Simulation summary

Within r2SCAN meta-GGA, cubic Ba2BiGaO6 (barium bismuth gallium oxide) (Fm-3m) is found to have an average volume per atom of 13.9 Å³/atom.
Ni3Cu2 (I4/mmm) was studied in r2SCAN meta-GGA, where its heat of formation equals 0.01 eV/atom.
calcite-type AlBO3 was studied in HSE06 hybrid DFT, where its calculated band-gap energy equals 7.96 eV.
a (0 0 1)-oriented monoclinic intermetallic LiTa4Os5 surface (C2/m) was studied in r2SCAN meta-GGA, where its work function equals 4.37 eV.
Within DFT (PBEsol), a dilute Cu impurity in orthorhombic LuTi2N2 (lutetium titanium nitride) (Immm) is found to have a solution energy of Cu of 3.08 eV, a Cu solution enthalpy at saturation of 3.36 eV, a ΔV_rel(Cu) of -0.8 Å³ and a heat of solution at saturation minus that from the element of 0.27 eV.
Within r2SCAN+rVV10, the (0001) facet of trigonal Na3LiBe4Sb4 (sodium lithium beryllium antimonide) (P-3m1) is found to have a surface energy γ of 0.40 J/m^2.
hexagonal W3MoS8 (tungsten molybdenum sulfide) (P-6m2) was studied in r2SCAN+rVV10, where its calculated band-gap energy equals 0.95 eV. In experiments on Mo0.25W0.75S2 (alloy, P63/mmc), the optical gap is 1.9 eV (1 layer, reflectance contrast at room temperature).
orthorhombic CsKAgNbS4 (Fdd2) was studied in HSE06 hybrid DFT, where its calculated band-gap energy equals 3.04 eV.
Within r2SCAN+rVV10, a (1 0 1)-oriented monoclinic HfSe2Cl2 surface (C2/m) is found to have a surface energy γ of 0.27 J/m^2.
rhombohedral K3Ir2H9 (potassium iridium hydride) (R-3c) was studied in r2SCAN meta-GGA, where its calculated band-gap energy equals 2.77 eV.
orthorhombic HfTi2O6 (hafnium titanium oxide) (Pnma) was studied in HSE06 hybrid DFT, where its calculated E_g (direct) equals 4.65 eV, its density ρ equals 6.56 g/cm³ and its ΔE vs. competing phases equals 24 meV/atom.
The (3 1 0) facet of cubic Sc4Bi3Sb (scandium bismuth antimonide) (Pm-3m) was studied in r2SCAN+rVV10, where its surface energy γ equals 0.90 J/m^2.
TaReO6 (P4/n) was studied in r2SCAN+rVV10, where its heat of formation equals -2.28 eV/atom.
rhombohedral YBiSc2S6 (yttrium bismuth scandium sulfide) (R3) was studied in HSE06 hybrid DFT, where its average volume per atom equals 23.4 Å³/atom.
Within r2SCAN meta-GGA, orthorhombic K3Ti2ON3 (Pnma) is found to have a calculated E_g (direct) of 2.48 eV.
orthorhombic intermetallic Mn2Pt5Cu (Cmmm) was studied in r2SCAN meta-GGA, where its average volume per atom equals 14.5 Å³/atom.
Within HSE06 hybrid DFT, trigonal Li4Ca4Si2S5 (P-3m1) is found to have a calculated E_g (direct) of 1.61 eV.
triclinic Cu6Zn7Al4Se8S8 (P1) was studied in HSE06 hybrid DFT, where its calculated E_g (direct) equals 2.02 eV.
Within r2SCAN meta-GGA, orthorhombic ZrZnAs2 (zirconium zinc arsenide) (Pmmn) is found to have a heat of formation of -0.72 eV/atom.
Within r2SCAN meta-GGA, Li2SrGeO4 (P3121) is found to have a shear modulus of 54 GPa and an E of 136 GPa.
Within HSEsol, tetragonal CsKLiCuTe2 (P-4m2) is found to have a total magnetic moment per atom of 0.00 μB/atom.
Mn2TiN3 (I4/mmm) was studied in r2SCAN meta-GGA, where its total magnetic moment per atom equals 0.00 μB/atom.
Within r2SCAN meta-GGA, SnP2O6F2 (P-3) is found to have a density ρ of 3.44 g/cm³, a ΔE vs. competing phases of -50 meV/atom and a cohesive energy per atom of 5.02 eV/atom.
Within r2SCAN meta-GGA, tetragonal ZnInGaSnN4 (I-4) is found to have a shear modulus of 73 GPa and an E of 191 GPa.